Computed values

At the GGA-PBEsol level, a sheet of Bi3Sb3SeS2Te6 (both in-plane lattice constants changed by +0.8%) shows a computed band gap of 0.76 eV.
At the SCAN level, trigonal Cd4Hg2Se5Te in P3m1 shows a computed band gap of 0.00 eV.
According to revPBE, orthorhombic MnS in Cmc21 (ε_[100] = -2.25%, uniaxial) has a computed band gap of 1.46 eV.
At the rSCAN level, TiV3O8 in P2/m (-0.5% biaxial strain in the (001) plane) shows a computed band gap of 0.00 eV.
At the r²SCAN level, monoclinic Mo2NbZrN4 in P2/m (+0.75% (001) biaxial strain) shows a computed band gap of 0.00 eV.
At the HSE06@PBE level, colquiriite AlCaLiF6 (-1.5% (0001) biaxial strain) shows a computed band gap of 10.26 eV. In the lab, unstrained AlCaLiF6 (Li2ZrF6 type, P-31c) shows a band gap of 12.65 eV.
According to HSE06@PBE, tetragonal Bi2O2Se in I4/mmm (+0.8% (001) biaxial strain) has a computed band gap of 1.09 eV.
At the PW91 level, HgZn2Sn in F-43m shows a computed band gap of 0.00 eV.
At the DFT-LDA level, rhombohedral AlCu2Ag2 in R3m (ε_[0001] = +3.6%, uniaxial) shows a computed band gap of 0.00 eV.
According to GGA-PBEsol, ZrTiO4 in P-4m2 (at 4 GPa) has a computed band gap of 2.41 eV. As measured, ZrTiO4 (alloy, Pbcn) at ambient pressure has a band gap of 3.65 eV (diffuse reflectance at room temperature).
According to HSE06@PBE, cubic InF3 in Pm-3m (-2% (110) biaxial strain) has a computed band gap of 5.90 eV. In experiments on unstrained InF3 (R-3c), the band gap is 8.2 eV.
According to DFT-LDA, hexagonal NiPtPd2Ge2 in P-6m2 has a computed band gap of 0.00 eV.
According to HSE, cubic BiLa in Fm-3m has a computed band gap of 0.00 eV. When it is measured, the band gap is 0 eV (NaCl type, a metal, no gap).
According to GGA-PBEsol, cubic perovskite ZrPbO3 has a computed band gap of 2.27 eV.
According to GGA-PBEsol, trigonal Mg3SiGe2N6 in P31m (P31m-ordered, unlike-pair fraction 33%) has a computed band gap of 0.48 eV.
At the PBE+D3 level, 4H-SiC (-3% (0001) biaxial strain) shows a computed band gap of 2.00 eV. When unstrained SiC (4-layer polytype, P63mc) is measured, the band gap is 3.27 eV (optical).
At the GW (G0W0 from PBE) level, cubic NbKO3 (sheared by +1.5% between the [001] and [110] axes) shows a computed band gap of 2.47 eV.
According to GGA-PBEsol, Al3NP2 in C222 (-2% uniaxial strain along [100]) has a computed band gap of 0.00 eV.
According to MS2, tetragonal VMnLiF6 in P42nm has a computed band gap of 1.08 eV.
At the GGA-PBE level, TaMnZnAl9 in P-6m2 shows a computed band gap of 0.00 eV.
According to TPSS, rhombohedral AlScO3 in R3 (-1% (0001) biaxial strain) has a computed band gap of 4.68 eV.
According to GW (G0W0 from PBE), trigonal CdMgSTe in P3m1 has a computed band gap of 1.64 eV.
According to PBE+D3(BJ), tetragonal SnPbO2 in P4mm (ε_[001] = +2%, uniaxial) has a computed band gap of 0.65 eV.
At the GW (G0W0 from PBE) level, cubic SnSi3Ge4 in P-43m shows a computed band gap of 0.66 eV.
According to LAK, monoclinic MnSe2O6 in P21/c (ε_[001] = +3%, uniaxial) has a computed band gap of 1.95 eV.
At the r²SCAN level, TiNb3CN3 in P4/mmm (+2% biaxial strain in the (001) plane, other dimensions held) shows a computed band gap of 0.00 eV.
According to GGA-PBEsol, orthorhombic Zn2PdPt in Pmmm (-2% (001) biaxial strain) has a computed band gap of 0.00 eV.
At the RPBE+D3 level, orthorhombic AlGaNP in Pmc21 (-0.75% (001) biaxial strain) shows a computed band gap of 0.29 eV.
According to GGA-PBEsol, tetragonal Zr3HfO8 in P-4m2 (+1.6% (110) biaxial strain) has a computed band gap of 4.07 eV.
According to r2SCAN+D3(BJ), Mo2SSe3 in Imm2 (-1% biaxial strain in the (010) plane) has a computed band gap of 0.95 eV.
At the HSE level, cubic BiPtLa in F-43m (same cell size and shape as LuPtBi) shows a computed band gap of 1.02 eV.
According to rev-vdW-DF2, orthorhombic PbBr2 in Pnma (ε_[100] = -2%, uniaxial) has a computed band gap of 2.38 eV.